According to PBE+D3(BJ), monoclinic TaNb₂VO₁₀ in #6 (under uniaxial strain of -0.75% in the [100] direction) has a strain energy per atom of 0.360 meV per atom and a uniaxial stress (tension positive) of -1.256 GPa.

At the GGA-PBE level, orthorhombic HfSnO₄ in #65 (under uniaxial strain of +1% in the [001] direction) shows a strain energy per atom of 1.217 meV per atom and a uniaxial stress (tension positive) of 3.197 GPa.

According to GGA-PBEsol, monoclinic PbGe₅ in #12 (under uniaxial strain of -1.5% in the [100] direction) has a density of states N(E) averaged over approximately E_F ± 0.4 eV of 0.210 states/eV per atom and a uniaxial stress (tension positive) of -1.205 GPa.

According to GGA-PBE, Pb6S3SeTe2 in C2/m (-1.6% uniaxial strain along [100]) has a longest Te–neighbour distance in the first coordination sphere of 3.242 angstrom and a mean transverse strain ε_trans of 0.534 %.

According to GGA-PBE, monoclinic GeSi₂N₄ in #6 ((010) in-plane biaxial strain of -1.5%) has a hole conductivity effective mass (directional harmonic mean) of 1.138 mₑ and an average in-plane stress (tensile positive) of -7.437 GPa.

According to MACE-MPA-0 (machine-learned potential), trigonal CSi₃O₈ in #156 has a ΔH_f of -2.3 eV/atom.

At the DFT-LDA level, CdCl2-type nickel(II) chloride in #166 ((0001) in-plane biaxial strain of -3%) shows a magnetization M of 0.7 μB/atom.

At the DFT-LDA level, cubic Mn₆AlGaC₂ in #225 shows a density of states N(E) averaged over approximately E_F ± 0.2 eV of 0.803 states/eV per atom, a spin polarisation near the Fermi level of -29.41 % and a largest on-site spin moment of 1.189 μ_B.

According to GGA-PBEsol, cubic ZnSO₄ (zinc sulphate) in #216 (at 1.5 GPa) has a volume of 19 A^3/atom. Experiment gives ZnSO4 (Pnma) at ambient pressure a volume of 11.48 Å³/atom (diffraction).

According to GGA-PBEsol, HfZrO4 in Pmmn (+2% biaxial strain in the (001) plane) has a mean clamped-ion dielectric constant of 5.394 and a directionally averaged long-wavelength refractive index of 2.322.

At the r²SCAN level, Au5Pd3Sn8 in P-3m1 (remark: doubtful: it includes the strain energy of another functional's geometry) shows a ΔH_f of -0.3 eV/atom.

At the DFT-LDA level, B2 HfPt in #221 (remark: doubtful) shows an average Fermi velocity of 6.436 10⁵ m/s.

At the MACE-MPA-0 (machine-learned potential) level, rhombohedral Cd₆S₄TeSe in #146 shows a second-order elastic constant C44 of 12.15 GPa.

At the GGA-PBE level, orthorhombic K₂SbNbO₆ in #25 (remark: doubtful: it includes the strain energy of another functional's geometry) shows a ΔH_f of -1.9 eV/atom.

According to r²SCAN, Mo₂GaC MAX phase in #194 (-3.6% (11-20) biaxial strain, out-of-plane dimension fixed) has a density of states N(E) averaged over approximately E_F ± 0.2 eV of 0.488 states/eV per atom, a strain energy per atom of 58.42 meV per atom and an average in-plane stress (tensile positive) of -21.44 GPa.

At the r²SCAN level, Ta2GaC MAX phase in P63/mmc (+1% uniaxial strain along [0001]) shows a density of states N(E) averaged over approximately E_F ± 0.2 eV of 0.359 states/eV per atom.